Simulation summary

Task: estimate the r2SCAN result for LaFeGa (C2/m) (remark: metallic, and in good metals electrons carry most of the heat).
Answer: Pugh's ductility index (B/G) 2.00, longitudinal speed of sound 3.72 km/s, speed of sound (transverse waves) 2.04 km/s, Debye velocity 2.27 km/s, Debye temperature θ_D 243 K and glass limit of κ_lat 0.56 W/mK

Q: What does r2SCAN give for KNO3 (R3m)?
A: The conduction-band effective mass is 2.90 m_e.

Task: estimate the r2SCAN result for Rb2PaSi3O9 (P63/m).
Answer: mean Bader basin volume V_Bader of Rb 27.4 Å³, mean Bader basin volume V_Bader of Pa 18.0 Å³, mean Bader basin volume V_Bader of Si 2.8 Å³ and mean Bader basin volume V_Bader of O 17.9 Å³

Q: What does r2SCAN + spin-orbit coupling give for VNiRuAl (F-43m)?
A: The orbital magnetic moment of vanadium with spins along the a axis is -0.011 μB, the orbital magnetic moment of nickel with spins along the a axis is 0.032 μB and the orbital magnetic moment of ruthenium with spins along the a axis is -0.009 μB.

Q: What does r2SCAN give for YAgS2 (Pnma)?
A: The number of 4d electrons per silver atom in filled states is 9.8, the normalized first moment of the occupied Ag 4d projected density of states about the VBM is -3.57 eV, the number of 4d electrons per yttrium atom in filled states is 1.8, the number of 3p electrons per sulfur atom in filled states is 4.8 and the normalized first moment of the occupied S 3p projected density of states about the VBM is -2.82 eV.

Task: estimate the r2SCAN+U result for Ba2YCr2F11 (P32).
Answer: rigidity modulus 23.0 GPa, Young's modulus of elasticity 61.3 GPa, Poisson's ratio 0.33, D_calc 4.79 g/cm^3, bulk modulus −V(∂P/∂V) 61.7 GPa and A^U 0.10

Q: What does r2SCAN give for ZrNi2Ir (Pmmn)?
A: The modulus of the Ni atomic spin moment with SO coupling is 0.31 μB, the modulus of the Ir atomic spin moment with SO coupling is 0.16 μB and the total spin magnetization with SOC is 0.59 μB per formula unit.

Task: estimate the r2SCAN result for Sc7Rh2Te2 (Imm2).
Answer: reflectance at 450 nm 39 %, reflectance at 550 nm 38 %, reflectance at 633 nm 45 % and reflectance at 650 nm 45 %

Task: estimate the r2SCAN result for Li2O2 (lithium peroxide) (Pnma).
Answer: pressure derivative of the band gap 5.7 meV/GPa, calculated volume deformation potential of the band gap a_V -0.47 eV, calculated rate of change of the minimum vertical gap with the natural logarithm of volume -1.88 eV and bulk modulus −V(∂P/∂V) 81.6 GPa
Experiment gives Li2O2 (P63/mmc) a bulk modulus of 94.77 GPa (powder, synchrotron XRD in a diamond anvil cell to 57 GPa).

Task: estimate the r2SCAN result for CrSb2F (I4/mmm).
Answer: volume-normalized absorption cross section of a small nanosphere in water (400–700 nm) 14 μm²/μm³ and volume-normalized absorption cross section of a small nanosphere in water (700–1350 nm) 4.9 μm²/μm³

Q: What does r2SCAN shifted to the HSE06 gap give for AgZn2WO6 (P21/c)?
A: The calculated absorption onset relative to the band gap is 0.21 eV, the photon energy hν at the 10 per micron onset of direct absorption is 1.77 eV and the ideal solar cell efficiency for a 0.5 μm thick absorber with direct absorption only is 24.4 %.

Task: estimate the r2SCAN result for YCoZn2 (Cmcm).
Answer: principal component of the electric field gradient at the yttrium site 4.00 ×10²¹ V/m², η of the EFG at Y 0.45, principal component of the electric field gradient at the cobalt site 2.35 ×10²¹ V/m², η of the EFG at Co 0.86, size of the Co NMR quadrupolar coupling C_Q 23.8 MHz and maximum cobalt nuclear quadrupole resonance (NQR) frequency 4.70 MHz

Task: estimate the r2SCAN result for Na2AgRhF8 (Cmmm).
Answer: conduction-band effective mass 47.00 m_e

Task: estimate the r2SCAN result for Ca3Ga2 (C2/c).
Answer: calculated energy band gap 0.0 eV

Q: What does r2SCAN give for GdScO2 (R-3m)?
A: The bulk modulus B_0 is 120 GPa.

Q: What does r2SCAN give for La2Ni3PtAs4 (P-4m2)?
A: The ħω_p is 3.64 eV, the root mean square (RMS) electron velocity on the Fermi surface is 4.86 ×10⁵ m/s, the product of electrical resistivity ρ and carrier mean free path λ is 19.1 ×10⁻¹⁶ Ω m², the plasma frequency along the direction where it is lowest is 2.89 eV, the maximum plasma frequency is 3.96 eV and the product of resistivity and electron mean free path along the most favourable axis is 15.6 ×10⁻¹⁶ Ω m².

Q: What does r2SCAN give for CeMn4S8 (R-3m)?
A: The ħω_p is 1.50 eV, the root mean square (RMS) electron velocity on the Fermi surface is 2.10 ×10⁵ m/s, the product of electrical resistivity ρ and carrier mean free path λ is 50.1 ×10⁻¹⁶ Ω m², the plasma frequency along the direction where it is lowest is 1.16 eV, the maximum plasma frequency is 1.64 eV and the product of resistivity and electron mean free path along the most favourable axis is 43.0 ×10⁻¹⁶ Ω m².

Q: What does r2SCAN+rVV10 shifted to the HSE06 gap give for C10H12I8N2Te (C2/c)?
A: The refractive index n along [010] at λ = 589 nm is 2.93, the refractive index at 50° from [001] at a wavelength of 589 nm is 2.34 and the refractive index at 589 nm in a direction 33° from the a axis is 2.61.

Q: What does r2SCAN+rVV10 give for Pu2BrCl8 (P-1)?
A: The m_h* along [110] is 5.2 m_e and the hole eff. mass (12° from [1−10]) is 11 m_e.

Task: estimate the r2SCAN+rVV10 result for TlAgZrCl6 (P-31c).
Answer: conduction-band effective mass 1.90 m_e

Task: estimate the r2SCAN+rVV10 result for Pb5SnCl12 (C2/m).
Answer: mean Bader basin volume V_Bader of Pb 24.7 Å³, mean Bader basin volume V_Bader of Sn 22.6 Å³ and mean Bader basin volume V_Bader of Cl 32.2 Å³

Task: estimate the r2SCAN result for PrSi2P6 (Cmc21).
Answer: conduction-band effective mass 0.95 m_e

Task: estimate the r2SCAN+U+rVV10 result for Mn(SO4)(OH)·2H2O (P21/c).
Answer: mean Bader basin volume V_Bader of Mn 7.9 Å³, mean Bader basin volume V_Bader of H 1.6 Å³, mean Bader basin volume V_Bader of S 3.4 Å³ and mean Bader basin volume V_Bader of O 15.3 Å³

Task: estimate the r2SCAN result for Sc2Zr3Zn3 (Immm).
Answer: D_calc 5.91 g/cm^3

Task: estimate the r2SCAN+rVV10 result for Cs3RhCl7 (P4/mbm).
Answer: average QTAIM charge of Cs 0.88 e, average QTAIM charge of Rh 1.19 e and average QTAIM charge of Cl -0.55 e

Q: What does r2SCAN give for LaCuSi3 (Cmmm)?
A: The shortest Si–Si distance is 2.32 Å, the d_NN(Cu–Si) is 2.35 Å and the d_NN(La–Si) is 3.15 Å.

Q: What does r2SCAN+rVV10 give for ordered YSb0.2As0.8 (I4/m)?
A: The volume-normalized absorption cross section of a small nanosphere in water (400–700 nm) is 12 μm²/μm³ and the volume-normalized absorption cross section of a small nanosphere in water (700–1350 nm) is 4.1 μm²/μm³.

Task: estimate the r2SCAN result for Zr3CoGa3 (C2/m).
Answer: average QTAIM charge of Zr 1.40 e, average QTAIM charge of Co -0.72 e and average QTAIM charge of Ga -1.16 e

Task: estimate the HSE06 result for C13H12Br2N4OPb (P-1).
Answer: calculated E_g^dir 3.07 eV, calculated band gap in the presence of spin-orbit coupling 3.02 eV and calculated smallest same-k valence-to-conduction gap with SOC 3.03 eV

Q: What does r2SCAN give for YbGa4 (C2/m)?
A: The number of 5d electrons per ytterbium atom in filled states is 1.7, the normalized first moment of the occupied Yb 5d projected density of states about E_F is -4.32 eV, the number of 4f electrons per ytterbium atom in filled states is 13.8, the normalized first moment of the occupied Yb 4f projected density of states about E_F is -0.49 eV, the number of 4s electrons per gallium atom in filled states is 0.9 and the normalized first moment of the occupied Ga 4s projected density of states about E_F is -7.14 eV.

Q: What does r2SCAN give for La2Zn4AlGe3 (P-4m2)?
A: The mean Bader basin volume V_Bader of La is 22.9 Å³, the mean Bader basin volume V_Bader of Zn is 16.9 Å³, the mean Bader basin volume V_Bader of Al is 15.0 Å³ and the mean Bader basin volume V_Bader of Ge is 22.8 Å³.

Task: estimate the r2SCAN+rVV10 result for Ba3Zn (Cmcm).
Answer: D_calc 4.12 g/cm^3